Calculated properties

We ran PET-OMat-S (machine-learned potential) on the (110) surface of MnCo2Al3 (P4/mmm) (4.0 Å film) and found that its surface energy is 1.98 J/m2. We ran DFT-HSE06 on TiNb2Si3Ge3 (C2, no. 5) and found that its bulk modulus is 167 GPa. When the (1 1 0) face of TiRu3RhAl3 (P4mm, no. 99) (film 6.4 angstroms in thickness) is calculated with DFT-r2SCAN, the work function is 4.68 eV. When inverse Heusler Mn2CoGa is calculated with PBEsol+DMFT, the largest lasting moment of a d shell in the paramagnet is 2.587 μB and the largest instantaneous moment of a d shell is 2.984 μB. When Ta3W2Mo (Cmmm, no. 65) is calculated with AM05, the calculated band gap is 0.00 eV. When neutral Ni on the Fe site (next to 1 Co, 5 Fe and 2 Ni) in Fe5Co2Ni (Pm, no. 6) (simulation box of 32 atoms) is calculated with DFT-r2SCAN, the density of states within about 0.4 eV of the Fermi level is 0.636 states/eV per atom, the spin polarisation near the Fermi level is -58.03 %, the net spin moment of the cell is 71.54 μB and the largest spin moment on one atom is 2.988 μB. We ran DFT-r2SCAN on Y substituting for La in SrLaNiO4 (Cmcm) (1 in 4) and found that its density of states within about 0.4 eV of the Fermi level is 0.115 states/eV per atom, its spin polarisation near the Fermi level is 80.67 %, its net spin moment of the cell is 3.998 μB and its largest spin moment on one atom is 1.173 μB. When a neutral missing S atom in V2CS (R-3m, no. 166) (simulation box of 28 atoms) is calculated with DFT-r2SCAN, the density of states within about 0.4 eV of the Fermi level is 0.707 states/eV per atom. We ran MACE-MPA-0 (machine-learned potential) on Ta2VFe (Fm-3m, no. 225) and found that its formation energy is -0.06 eV/atom. When the (1 0 1) face of α-iron disilicide (film 11.9 angstroms in thickness) is calculated with DFT-HSE06, the work function is 4.66 eV. Measurements on FeSi2 (Cmce) find a work function of 4.7 eV (film, ultraviolet photoelectron spectroscopy). We ran HSEsol on the (0 1 0) face of NbRhNi (Amm2, no. 38) (film 7.2 angstroms in thickness) (remark: doubtful: it includes the strain energy of another functional's geometry) and found that its surface energy is 2.87 J/m2. We ran DFT-PBEsol on SrEu3Mg4Bi8 (Amm2, no. 38) and found that its volume is 29.2 Å³/atom. We ran DFT-r2SCAN on a neutral missing Ta atom in Ti2TaB6 (P-31m, no. 162) (54-atom host supercell, chemical potentials taken from the elemental phases) and found that its formation energy is 2.95 eV. We ran DFT-r2SCAN on Ca3Au2Zn9 (C2/m, no. 12) and found that its density of states within about 0.4 eV of the Fermi level is 0.368 states/eV per atom. When the (1 0 0) face of Ga5NP4 (Imm2, no. 44) (film 7.4 angstroms in thickness) is calculated with HSE06@PBE, the calculated band gap is 2.35 eV. When Sn incorporated on the In sublattice (next to 3 Ag, 12 Cu and 1 In) in AgCu8In3 (P3m1, no. 156) (sublattice concentration 1/9) is calculated with vdW-DF2, the density of states within about 0.4 eV of the Fermi level is 0.300 states/eV per atom. We ran DFT-r2SCAN on Cd substituting for In in Sc2InN3 (Pmmm) (1 in 4) and found that its substitution energy is 1.76 eV. We ran PET-MAD-S 1.6 (machine-learned potential) on the (10-10) face of Sc2SiTe (R-3m, no. 166) (film 3.4 angstroms in thickness) and found that its surface energy is 1.29 J/m2. When the (100) surface of LaFeGe3 (I4mm) (8.6 Å film) is calculated with DFT-PBEsol, the density of states within about 0.2 eV of the Fermi level is 0.688 states/eV per atom, the spin polarisation near the Fermi level is -38.00 % and the largest spin moment on one atom is 1.962 μB. When a (110) thin film of Al2PAs (approximately 8 Å thick, with Sb on the outermost As sites) is calculated with DFT-PBEsol, the electron affinity is 4.37 eV. When Pd incorporated on the Cu sublattice in LaCu2Al3 (P6/mmm, no. 191) (sublattice concentration 1/18) is calculated with r2SCAN+rVV10, the substitution energy is -1.31 eV. We ran DFT-r2SCAN on the (11-20) surface of CuInS2 (R3m) (9.7 Å film) and found that its calculated band gap is 0.23 eV. Experimentally, bulk CuInS2 (I-42d) has a band gap of 1.54 eV (direct). When Lu incorporated on the Pt sublattice (next to 6 Te) in mitrofanovite Pt3Te4 (sublattice concentration 1/21) is calculated with DFT-r2SCAN, the density of states within about 0.4 eV of the Fermi level is 0.367 states/eV per atom. We ran r2SCAN+D3(BJ)-ATM on the (1 1 0) face of VNbO4 (C2/c, no. 15) (film 8.8 angstroms in thickness) and found that its largest spin moment on one atom is 1.600 μB.